formula & symmetry & system & functional & remark & result & measured \\
\hline
monolayer WTeS stacked on monolayer W$_{0.75}$Mo$_{0.25}$Te$_{2}$ & - & - & HSE06 with r2SCAN's spin-orbit shift & - & theoretical lower sheet's gap 1.22 eV; theoretical upper sheet's gap 1.65 eV & - \\
P4/nmm LaSF(001) on F-43m InP(110) & - & - & r2SCAN+rVV10 & - & work of separation 0.788 J/m²; shortest distance across 2.65 Å; interface dipole -0.315 eV & - \\
Zr$_{3}$Fe deposited on a-ZrO$_{2}$ & - & - & DFT (r2SCAN) & a learned potential made the glass & work function of the parted electrode 3.51 eV; unrelaxed work of separation 3.80 J/m² & - \\
orthorhombic Pd$_{3}$Te$_{2}$(010) on a tetragonal SrTiN$_{2}$(001) substrate & - & - & r2SCAN+rVV10 & this method failed a lab check: work of separation & work of separation 1.63 J/m² & - \\
SrZn$_{2}$O$_{3}$ & #36 & - & DFT (r2SCAN) & - & bulk modulus 113 GPa & - \\
rhombohedral Ni$_{3}$C(01-12) on a cubic ZrRu(110) substrate & - & - & r2SCAN+rVV10 & - & work of separation 4.33 J/m²; shortest distance across 2.33 Å; contact potential 0.317 eV & - \\
ZrAuGa & P-6m2 & (10-12) surface & DFT (r2SCAN) & - & surface energy 1.6 J/m² & - \\
monoclinic As$_{2}$Te$_{3}$(100) on a cubic CaSe(100) substrate & - & - & r2SCAN+rVV10 & - & work of separation 0.282 J/m²; shortest distance across 3.15 Å; interface dipole 0.231 eV & - \\
rhombohedral double perovskite Ba$_{2}$BiSbO$_{6}$(11-20) on a SiO$_{2}$(100) (P4$_{1}$2$_{1}$2) substrate & - & - & r2SCAN+rVV10 & - & shortest distance across 1.61 Å & - \\
Fe$_{5}$SiB$_{2}$ & #140 & - & DFT (r2SCAN) & - & net moment 1.4 μB per atom & saturation moment per atom 1.133 μB (tetragonal Cr5B3 type, ceramic, 5 K, SQUID magnetometry) \\
Ia-3 Gd2O3(110) on Cc Cu2SiSe3(010) & - & - & r2SCAN+rVV10 & - & work of separation 1.65 J/m²; shortest distance across 1.64 Å; interface dipole -2.96 eV & - \\
Fm-3m YH2(111) on Pmn21 Cu2HgSiSe4(110) & - & - & r2SCAN+rVV10 with HSE06 band edges & this method failed a lab check: a barrier's change between two metals on one substrate & electron barrier 0.264 eV; hole barrier 0.776 eV & - \\
antiferroelectric PbZrO$_{3}$(001) on a tetragonal ZnSiAs$_{2}$(101) substrate & - & - & r2SCAN+rVV10 & - & work of separation 0.549 J/m²; shortest distance across 2.06 Å; interface dipole -0.934 eV & - \\
Cd$_{0.8125}$Zn$_{0.1875}$Se–Zn$_{0.375}$Cd$_{0.25}$Mg$_{0.375}$S$_{0.125}$Se$_{0.875}$ heterointerface on InP(001) & - & - & HSE06 + spin-orbit coupling & - & electron barrier from the first layer into the second 0.600 eV; hole barrier from the first layer into the second 0.342 eV; theoretical first layer's gap 1.46 eV; theoretical second layer's gap 2.40 eV & - \\
Cmc21 Ge2ON2(110) on F-43m GaAs(110) & - & - & r2SCAN+rVV10 & - & work of separation 0.812 J/m²; shortest distance across 1.91 Å; interface dipole 0.174 eV & - \\
rhombohedral RbIO$_{3}$(11-20)/tetragonal ScVO$_{4}$(100) interface & - & - & r2SCAN+rVV10 with HSE06 band edges & - & valence offset (film less substrate) 0.544 eV; conduction offset (film less substrate) -0.00774 eV & - \\